Formula; Space group; measured; Theory; E_form [eV atom⁻¹]
D022 TaPd₃; I4/mmm, tetragonal; formation enthalpy = -144.4 kJ/mol (direct synthesis calorimetry at 1473 K); PET-OMATPES (a learned potential that was trained on r2SCAN), at its own relaxed structure and not DFT's; -0.48
Cr5Ge3; I4/mcm; -; RPBE; 0.02
SrMgF4; P21; -; B3LYP; -4.05
SbTeI; C2/m, monoclinic; formation enthalpy = -55.9 kJ/mol (at 298 K, by electromotive force measurements); optB88-vdW; -0.23
rocksalt BaTe; Fm-3m, cubic; formation enthalpy = -64.4 kcal/mol (298 K); DFT (PBE); -1.82
K2EuGeSe5; P21/c; -; revPBE+D3; -1.07
C14 ZrAl₂; P6₃/mmc, hexagonal; formation enthalpy = -168.9 kJ/mol (C14 Laves, MgZn2 type (hP12), 298 K, solution calorimetry in liquid Al); BLYP; -0.51
hexagonal HfB₂; -; formation enthalpy = -80 kcal/mol, or -1.16 eV/atom (298 K); HSEsol; -1.13
hübnerite (MnWO₄); -; formation enthalpy = -1305 kJ/mol (monoclinic, 298 K); DFT (PBEsol); -1.98
α-AlO(OH); -; formation enthalpy = -2000 kJ/mol for Al2O3(H2O) (diaspore, 298 K); revTPSS; -2.28
Ba₅Nb₄O₁₅; P-3m1, trigonal; -; BEEF-vdW; -2.98
spinel MnCr2S4; Fd-3m; -; B3LYP; -1.17
cubic Laves phase CeAl₂; -; formation enthalpy = -175.73 kJ/mol, or -0.6071 eV/atom (298 K); r2SCANh; -0.62
Ba₃P₃O₁₀Cl; Pca2₁, orthorhombic; -; LAK; -2.97
C15 ZrZn2; Fd-3m; formation enthalpy = -148 kJ/mol (298 K); r2SCAN0; -0.40
sylvanite (AgAuTe₄); -; -; BEEF-vdW; -0.06